formula & space group & case & theory & remark & result & experiment \\
\hline
Cs$_{2}$TiF$_{6}$ (cesium hexafluorotitanate) & Fm$\bar{3}$m & - & HSE06 hybrid DFT & - & theoretical smallest direct gap 7.435 eV & - \\
BaTiV2O8 & P-3m1 & (10-10) surface, 14.3 Å film & r2SCAN meta-GGA & - & theoretical smallest direct gap 2.555 eV & - \\
MoW$_{4}$S$_{6}$Te$_{4}$ & Cm & ultrathin sheet, 1L & rVV10 & - & theoretical smallest direct gap 1.333 eV & - \\
AlGaAsSb & Pmm2 & - & HSE06 hybrid DFT & - & theoretical smallest direct gap 1.192 eV & - \\
CdSiSb$_{2}$ & - & (110)-oriented slab, about 9 Å thick, orientation given in the ordered crystal's axes, with phosphorus in place of the outermost antimony & HSE06 hybrid DFT & - & theoretical smallest direct gap 1.066 eV & - \\
Sc$_{2}$GeTe(11$\bar{2}$0) surface & P6$_{3}$/mmc & d$_{slab}$ = 4.0 Å & r²SCAN+rVV10 & - & theoretical smallest direct gap 0.542 eV & - \\
lithium niobate-type magnesium titanate(11$\bar{2}$0) surface & - & d$_{slab}$ = 7.6 Å & HISS & - & theoretical smallest direct gap 5.625 eV & bulk MgTiO3 (R-3): band gap = 3.7 eV (298 K) \\
BaLi$_{2}$GeO$_{4}$(100) surface & I$\bar{4}$2m & d$_{slab}$ = 13.4 Å & BEEF-vdW & - & theoretical smallest direct gap 2.863 eV & - \\
ilmenite-type zinc metastannate(11$\bar{2}$0) surface & - & d$_{slab}$ = 8.0 Å & HSE06 hybrid DFT & - & theoretical smallest direct gap 3.134 eV & bulk ZnSnO3 (R-3): optical gap = 3.7 eV (at an unstated temperature, by optical absorption) \\
WYN$_{3}$(100) surface & Ama2 & d$_{slab}$ = 5.6 Å & GW (G0W0@r²SCAN) & - & theoretical smallest direct gap 3.359 eV & - \\
PtS$_{2}$ (platinum disulfide) & Pbca & - & SCAN+rVV10 & - & theoretical smallest direct gap 1.478 eV & - \\
Hf$_{2}$S$_{3}$Se & Pm & ultrathin sheet, 4-layer-thick film & optB88-vdW & - & theoretical smallest direct gap 0.948 eV & - \\
SrZrSe$_{3}$ (strontium zirconium selenide) & Pnma & (010) face, d$_{slab}$ = 5.9 Å & HSE06 hybrid DFT & - & theoretical smallest direct gap 2.351 eV & - \\
Ag2SiS3 & Cmc21 & - & HSE06 hybrid DFT & - & theoretical smallest direct gap 2.845 eV; hole mass (harmonic mean over directions) 0.837 m_e & - \\
Ga$_{3}$In$_{2}$PAs$_{4}$ & Imm2 & - & HSE06 hybrid DFT & - & theoretical smallest direct gap 0.936 eV & - \\
BaB$_{6}$ (barium hexaboride) & Pm$\bar{3}$m & (311) face, d$_{slab}$ = 3.8 Å & HSE12s & doubtful: the gap is so narrow that the bands may be crossed or inverted & theoretical smallest direct gap 0.401 eV & - \\